r2SCAN predicts that Cu2CdGeSe2Te2 (C2) (-1.6% (010) biaxial strain) has a computed minimum direct energy gap of 0.147 eV.

GW (G₀W₀@HSE06) gives Ca3SiO (Pnma) (P = 3 GPa) a computed minimum direct energy gap of 0.847 eV. Measurements on Ca3SiO (Pnma) at ambient pressure find a band gap of 0.87 eV (powder, diffuse reflectance).

r2SCAN gives ScAl2Ga2N5 (I-4m2) a computed minimum direct energy gap of 2.932 eV.

PBEsol+D3(BJ) gives Ag3NbSe2Te2 (Fmm2) (in the unit cell of K3NbSe2Te2) a computed minimum direct energy gap of 0.920 eV.

HSE06 predicts that Pb2ZrO2Se2 (I4/mmm) has a computed minimum direct energy gap of 2.169 eV, a Voigt–Reuss–Hill shear modulus of 49.01 GPa, an aggregate Young's modulus Y (VRH) of 123.2 GPa, an elastic stiffness coefficient c11 of 209.9 GPa, an elastic stiffness coefficient c12 of 90.97 GPa and an elastic stiffness coefficient c13 of 32.80 GPa.

SCAN predicts that NaCaCoH6 (F-43m) has a computed minimum direct energy gap of 2.840 eV.

r2SCAN predicts that Cd2Al2S2Se3 (P-3m1) (in the unit cell of Mg2Al2S2Se3) has a computed minimum direct energy gap of 1.481 eV.

GW (G₀W₀@PBEsol) predicts that AgSO3 (silver dithionate) (P2_1/m) has a computed minimum direct energy gap of 2.841 eV.